BiCaBaSbO6 (No. 16) by G0W0 with spin-orbit coupling => calculated VBM–CBM gap 3.3 eV
AgTlCs2F6 (No. 225) by r²SCAN+rVV10 => calculated VBM–CBM gap 1.1 eV
ordered MgSnAs1.5P0.5 (No. 5) by HSE06 hybrid DFT => calculated VBM–CBM gap 1.5 eV
BaLiSb (No. 194) by r2SCAN meta-GGA => calculated VBM–CBM gap 1.1 eV
α-quartz SiO2 (P3221) by r²SCAN+rVV10 => calculated VBM–CBM gap 6.6 eV; vs experimental value: band gap = 9.0 eV (quartz, approximate)
wurtzite AlN (P63mc) by HSE06 hybrid DFT => calculated VBM–CBM gap 5.6 eV; vs experimental value: band gap = 6.2 eV (adamantine, 300 K)
MgBa2P2 (No. 36) by r²SCAN+rVV10 => calculated VBM–CBM gap 1.2 eV
cubic BaF2 (No. 225) by r²SCAN+rVV10 => calculated VBM–CBM gap 7.3 eV; vs experimental value: band gap = 11.0 eV (cubic fluorite)
ordered GaAs0.875P0.125 (No. 216) by GW (G0W0 from r²SCAN) => calculated VBM–CBM gap 1.5 eV
TiCeGe (No. 139) by r2SCAN meta-GGA => calculated VBM–CBM gap 0.0 eV; vs experimental value: TiCeGe (P4/nmm): band gap = 0 eV (a metal, no gap)
CuGe2P3 (No. 9) by HSE06 hybrid DFT => calculated VBM–CBM gap 0.6 eV; vs experimental value: CuGe2P3 (phase not stated): band gap = 0.9 eV (298 K)
PtBaGe (No. 198) by r2SCAN meta-GGA => calculated VBM–CBM gap 0.0 eV
Pb2RbF5 (No. 71) by HSE06 hybrid DFT => calculated VBM–CBM gap 5.1 eV
MgCa4O5 (No. 12) by HSE06 hybrid DFT => calculated VBM–CBM gap 5.6 eV
Sc2S3 (No. 167) by HSE06 hybrid DFT => calculated VBM–CBM gap 2.6 eV; vs experimental value: Sc2S3 (Fddd): band gap = 2.8 eV
MgSO4 (Cmcm) by HSE06 hybrid DFT => calculated VBM–CBM gap 7.8 eV
Th4Ge3N2 (No. 12) by r2SCAN meta-GGA => calculated VBM–CBM gap 0.0 eV
Cd3Ga2S6 (R3) by HSE06 hybrid DFT => calculated VBM–CBM gap 2.7 eV
CaNa2O2 (No. 164) by HSE06 hybrid DFT => calculated VBM–CBM gap 4.4 eV
MgInAlTe4 (I-4) by G0W0 with spin-orbit coupling => calculated VBM–CBM gap 2.0 eV
HfTa2B4 (Immm) by r2SCAN meta-GGA => calculated VBM–CBM gap 0.0 eV
LiTeO2Br (No. 11) by HSE06 hybrid DFT => calculated VBM–CBM gap 3.5 eV
Ca4N2BrF (No. 166) by HSE06 hybrid DFT => calculated VBM–CBM gap 3.2 eV
CoSc5 (No. 63) by r2SCAN meta-GGA => calculated VBM–CBM gap 0.0 eV